With PET-OMAD-S (machine-learned potential), we obtain for tetragonal H4Pt (I41md) a cell volume per atom of 8 Å³ per atom.
With DFT-PBE, we obtain for LiAg2 (Fd-3m) (-1% biaxial strain in the (001) plane) a cell volume per atom of 20 Å³ per atom.
Calculations on trigonal SSeZn2 (P3m1) with revPBE+D3 yield a cell volume per atom of 21 Å³ per atom.
With SevenNet-l3i5 (machine-learned potential), we obtain for CdMnTe2 (P-3m1) (remark: not the ground state) a cell volume per atom of 26 Å³ per atom.
Calculations on trigonal CdMgSe10Sn8 (P3m1) with DFT (r2SCAN) yield a cell volume per atom of 32 Å³ per atom.
With GFN1-xTB (tight binding), we obtain for trigonal Al2AsP (P3m1) (at 2 GPa) a cell volume per atom of 21 Å³ per atom.
Calculations on trigonal Al2As3In (P3m1) with DFT-PBE yield a cell volume per atom of 25 Å³ per atom.
With MACE-MPA-0+D3(BJ) (machine-learned potential), we obtain for 2H-WSe2 (P63/mmc) (-2.4% uniaxial strain along [0001]) a cell volume per atom of 20 Å³ per atom. Experiment gives unstrained WSe2 (P63/mmc) a volume of 20.26 Å³/atom (diffraction).
With DFT (r2SCAN), we obtain for LaHO2 (P21/m) a cell volume per atom of 13 Å³ per atom.
Calculations on tetragonal rutile stannic oxide (under biaxial strain of +3% in the (001) plane) with DFT-PBE yield a cell volume per atom of 13 Å³ per atom. In experiments on unstrained SnO2 (P42/mnm), the volume is 11.91 Å³/atom (diffraction).
Calculations on rhombohedral Pb7Si3 (R3m) with SevenNet-l3i5 (machine-learned potential) yield a cell volume per atom of 36 Å³ per atom.
With PET-OMAD-S (machine-learned potential), we obtain for orthorhombic Ag11CuSn4 (Fmm2) (under biaxial strain of +3% in the (010) plane) a cell volume per atom of 18 Å³ per atom.
With PET-MAD-S 1.6 (machine-learned potential), we obtain for tetragonal CdPb2SeTe2 (I4mm) a cell volume per atom of 31 Å³ per atom.
Calculations on tetragonal C2N3Ti5 (I4/mmm) with DFT-PBEsol yield a cell volume per atom of 10 Å³ per atom.
With DFT-PBEsol, we obtain for PdCoGaAl (P4mm) (at 4 GPa) a cell volume per atom of 13 Å³ per atom.
Calculations on zincblende scandium mononitride with PET-OMat-S+D3(BJ) (machine-learned potential) yield a cell volume per atom of 14 Å³ per atom. When ScN (Fm-3m) is measured, the volume is 11.39 Å³/atom (diffraction).
Calculations on Al3PAsSb (P3m1) with PET-OMat-S (machine-learned potential) yield a cell volume per atom of 25 Å³ per atom.
Calculations on tetragonal BaSrTi2O6 (BST50) (P4/mmm) (uniaxial [100] strain of +2.4%) with PET-OMAD-S (machine-learned potential) yield a cell volume per atom of 12 Å³ per atom.
With DFT-PBEsol, we obtain for orthorhombic Hg2Mg2STe3 (Pmm2) a cell volume per atom of 31 Å³ per atom.
Calculations on NiAgAl2 (R3m) (+1.5% biaxial strain in the (0001) plane) with MACE-MPA-0 (machine-learned potential) yield a cell volume per atom of 15 Å³ per atom.
Calculations on orthorhombic O4TiW (Cmmm) with DFT-PBE yield a cell volume per atom of 11 Å³ per atom.
With vdW-DF-C09, we obtain for Sr2TiSnO6 (P4/mmm) (at 4 GPa) a cell volume per atom of 12 Å³ per atom.
With DFT (LDA), we obtain for orthorhombic TiSi (titanium monosilicide) (Cmmm) (uniaxial [001] strain of +0.5%) a cell volume per atom of 14 Å³ per atom.
Calculations on monoclinic HfO8Ti2Zr (Cm) with r2SCAN+D3(BJ)-ATM yield a cell volume per atom of 13 Å³ per atom.
With PET-OMAD-S+D3(BJ) (machine-learned potential), we obtain for monoclinic Cu2InO4Sc (C2/m) (uniaxial [001] strain of +1.5%) a cell volume per atom of 13 Å³ per atom.
With DFT (r2SCAN), we obtain for rhombohedral Ge4PbSe3Te2 (R3m) a cell volume per atom of 27 Å³ per atom.
With SevenNet-0 (machine-learned potential), we obtain for monoclinic Cd3S2Se2Zn (Pm) (under biaxial strain of +1.2% in the (001) plane) a cell volume per atom of 27 Å³ per atom.
With DFT-PBE, we obtain for orthorhombic MoNb2W (Pmm2) (under biaxial strain of +1% in the (001) plane) a cell volume per atom of 17 Å³ per atom.
Calculations on Mo4AlS8 (F-43m) (-0.75% biaxial strain in the (001) plane) with DFT-PBEsol yield a cell volume per atom of 17 Å³ per atom. Measurements on unstrained Mo4AlS8 (F-43m) find a volume of 17.65 Å³/atom (diffraction).
With DFT-PBEsol, we obtain for tetragonal lead titanium oxide (uniaxial [001] strain of -1%) a cell volume per atom of 13 Å³ per atom. Experimentally, unstrained PbTiO3 (P4mm) has a volume of 12.67 Å³/atom (158 K, diffraction).
With MACE-MPA-0 (machine-learned potential), we obtain for tetragonal CdSe2Sn (P4/mmm) a cell volume per atom of 26 Å³ per atom.
Calculations on trigonal ReSe3TeTi (P3m1) (at 6 GPa) with r2SCAN+D3(BJ) yield a cell volume per atom of 20 Å³ per atom.